DFT results

| formula | symmetry | case | functional | remark | result | experiment |
|---|---|---|---|---|---|---|
| cubic perovskite strontium ferrate(IV) | Pm-3m | [001] axis strained uniaxially by +1.5% | HSE06 hybrid DFT | - | lowest optical phonon at the zone centre (negative if imaginary) 156.7 cm⁻¹ | - |
| InGa5As6 | P31m | - | MACE-MPA-0 (machine-learned potential) | - | volume 24.7 Å³/atom | - |
| AgHf2Ti | P4/mmm | - | GGA-PBEsol | - | elastic constant C13 108.2 GPa; elastic constant C33 158.8 GPa; elastic constant C44 76.72 GPa; Poisson's ratio (Hill average) 0.318; longitudinal speed of sound in a polycrystal 4.097 km/s; transverse speed of sound in a polycrystal 2.117 km/s | - |
| Mn2CoGa | F-43m | +3.6% (001) biaxial strain | GGA-PBEsol | doubtful | density of states within about 0.2 eV of the Fermi level 0.360 states/eV per atom; mean Fermi velocity 1.658 10⁵ m/s; spin polarisation near the Fermi level 55.95 %; largest spin moment on one atom 2.725 μB; energy relative to the unstrained cell 21.08 meV/atom; mean in-plane stress, positive in tension 8.170 GPa | - |
| CO2 (carbon dioxide) | P42/mnm | P = 4 GPa | PBEsol+D3(BJ) | - | volume 11.1 Å³/atom | CO2 (Pa-3) at ambient pressure: volume = 14.82 Å³/atom (150 K, diffraction) |
| TiNb3C2P2 | P3m1 | - | HSE06 hybrid DFT | - | volume 13.1 Å³/atom | - |
| Hf2ZrAu3Ag3Zn3 | Imm2 | - | optPBE-vdW | - | theoretical band gap 0.00 eV | - |
| VPd5 | Cmmm | - | r2SCAN meta-GGA | without LO-TO splitting | top optical phonon 221 cm-1 | - |